Formula, Space group, Case, Functional, Result, experimental value
Al4AsP3, Amm2, -, PET-OMat-S+D3(BJ) (machine-learned potential), lowest optical phonon at the zone centre (negative if imaginary) 77.26 cm⁻¹, -
In2SiS, R-3m, -, PET-MAD-S 1.6 (machine-learned potential), lowest optical phonon at the zone centre (negative if imaginary) 33.40 cm⁻¹, -
w-BN, P63mc, -, GGA-PBEsol, lowest optical phonon at the zone centre (negative if imaginary) 468.6 cm⁻¹; mean electronic relative permittivity 4.645; long-wavelength refractive index (mean over directions) 2.155; birefringence (extraordinary less ordinary index) 0.037, "BN (hexagonal layered (hBN), P63/mmc): size of the birefringence = 0.9 (single crystal, at 250 nm, optically negative, imaging spectroscopic ellipsometry); BN (phase not stated): refractive index = 2.1; BN (zincblende, F-43m): electronic permittivity = 4.46 (300 K)"
CaSnAs2, I-42d, -, LDA, lowest optical phonon at the zone centre (negative if imaginary) 60.01 cm⁻¹, -
Nb2C, P-3m1, -, GGA-PBEsol, lowest optical phonon at the zone centre (negative if imaginary) 155.1 cm⁻¹, -
YLuSi2O7, C2, -, GGA-PBEsol, lowest optical phonon at the zone centre (negative if imaginary) 99.63 cm⁻¹; mean electronic relative permittivity 3.309; long-wavelength refractive index (mean over directions) 1.819, -
fluorite cerium(IV) oxide, -, +2.4% uniaxial strain along [110], GGA-PBEsol, lowest optical phonon at the zone centre (negative if imaginary) 263.3 cm⁻¹, -
Rb2NaCdF6, Fm-3m, -, PET-MAD-S 1.6 (machine-learned potential), lowest optical phonon at the zone centre (negative if imaginary) 41.58 cm⁻¹, -
MgLu3O, Pm-3m, -, r²SCAN, lowest optical phonon at the zone centre (negative if imaginary) 101.6 cm⁻¹, -
HfCu4Al3, P4/mmm, -, GGA-PBEsol, lowest optical phonon at the zone centre (negative if imaginary) 73.75 cm⁻¹, -
Al3BN3P, P3m1, on the lattice of Ga3BN3P, PET-OMat-S (machine-learned potential), lowest optical phonon at the zone centre (negative if imaginary) 133.7 cm⁻¹, -
KRbLaYTe4, P2/m, +0.8% biaxial strain in the (001) plane, GGA-PBEsol, lowest optical phonon at the zone centre (negative if imaginary) 45.01 cm⁻¹, -
B3 beryllium selenide, -, +1.5% biaxial strain in the (001) plane, r²SCAN, lowest optical phonon at the zone centre (negative if imaginary) 479.8 cm⁻¹; mean lattice thermal conductivity at 300 K 92.42 W/(m K); lattice thermal conductivity across the c axis at 300 K 92.97 W/(m K); lattice thermal conductivity along the c axis at 300 K 91.31 W/(m K); mean lattice thermal conductivity at 300 K with a single isotope of each element 207.4 W/(m K), -
TlAlPAs, R3m, on the lattice of InAlPAs, GGA-PBEsol, lowest optical phonon at the zone centre (negative if imaginary) 29.12 cm⁻¹, -
ScTe (scandium monotelluride), P6_3/mmc, -, PET-OMat-S (machine-learned potential), lowest optical phonon at the zone centre (negative if imaginary) 72.01 cm⁻¹, -
RbScO2, P6_3/mmc, -1% uniaxial strain along [1-100], GGA-PBEsol, lowest optical phonon at the zone centre (negative if imaginary) 70.06 cm⁻¹; mean electronic relative permittivity 4.126; long-wavelength refractive index (mean over directions) 2.031, -
rhombohedral perovskite potassium niobium oxide, -, +3% uniaxial strain along [11-20], r²SCAN, lowest optical phonon at the zone centre (negative if imaginary) 129.9 cm⁻¹; mean lattice thermal conductivity at 300 K 8.661 W/(m K); lattice thermal conductivity across the c axis at 300 K 8.679 W/(m K); lattice thermal conductivity along the c axis at 300 K 8.626 W/(m K); mean lattice thermal conductivity at 300 K with a single isotope of each element 8.708 W/(m K), "unstrained KNbO3 (orthorhombic, Amm2): thermal conductivity = 4 W/(m K)"
MgLa2ZrO6, R-3, -, SOGGA, lowest optical phonon at the zone centre (negative if imaginary) -57.60 cm⁻¹; mean electronic relative permittivity 4.875; long-wavelength refractive index (mean over directions) 2.208; birefringence (extraordinary less ordinary index) -0.123, -
Pb2Sn2S3Se, R-3m, -, r²SCAN, lowest optical phonon at the zone centre (negative if imaginary) -48.36 cm⁻¹, -
Mg3Hg2O5, C2/m, -, PET-OMat-S (machine-learned potential), lowest optical phonon at the zone centre (negative if imaginary) -130.1 cm⁻¹, -
HfZrSe3Te, P3m1, -, r2SCAN+D3(BJ), lowest optical phonon at the zone centre (negative if imaginary) 22.48 cm⁻¹, -
GaAl7N8, Cmmm, -2% biaxial strain in the (001) plane, GGA-PBEsol, lowest optical phonon at the zone centre (negative if imaginary) 186.1 cm⁻¹; mean lattice thermal conductivity at 300 K 44.31 W/(m K); mean lattice thermal conductivity at 300 K with a single isotope of each element 44.58 W/(m K), -
ScKSe2, R3m, -, r²SCAN, lowest optical phonon at the zone centre (negative if imaginary) 62.28 cm⁻¹; mean electronic relative permittivity 5.348; long-wavelength refractive index (mean over directions) 2.313; birefringence (extraordinary less ordinary index) -0.453, -
In2PbI6, R3, -, r²SCAN, lowest optical phonon at the zone centre (negative if imaginary) 30.94 cm⁻¹; mean electronic relative permittivity 5.310; long-wavelength refractive index (mean over directions) 2.304, -
BeZn3TeS3, R3m, -, HSE, lowest optical phonon at the zone centre (negative if imaginary) 81.06 cm⁻¹, -
hexagonal delafossite ScCuO2, -, +3.38% shear strain between [0001] and [11-20], GGA-PBEsol, lowest optical phonon at the zone centre (negative if imaginary) 47.28 cm⁻¹, -
ZnTe (zinc telluride), P6_3mc, at 4 GPa, HSE, lowest optical phonon at the zone centre (negative if imaginary) 25.55 cm⁻¹, -
GaAl2BSb4, R3m, -, GGA-PBEsol, lowest optical phonon at the zone centre (negative if imaginary) 38.81 cm⁻¹, -
ZnHfO3, R3c, -, r²SCAN, lowest optical phonon at the zone centre (negative if imaginary) 80.45 cm⁻¹; mean electronic relative permittivity 4.383; long-wavelength refractive index (mean over directions) 2.094; birefringence (extraordinary less ordinary index) -0.031, -
BiRhCl6, C2, on the lattice of BiRhBr6, r2SCAN+D3(BJ), lowest optical phonon at the zone centre (negative if imaginary) -29.17 cm⁻¹, -
TiNbGaAl, Pmmm, -, HSE, lowest optical phonon at the zone centre (negative if imaginary) 169.2 cm⁻¹, -
Mg3Zn3HfO8, C2/m, -, r2SCAN+D3(BJ), lowest optical phonon at the zone centre (negative if imaginary) 62.48 cm⁻¹; mean electronic relative permittivity 3.786; long-wavelength refractive index (mean over directions) 1.946, -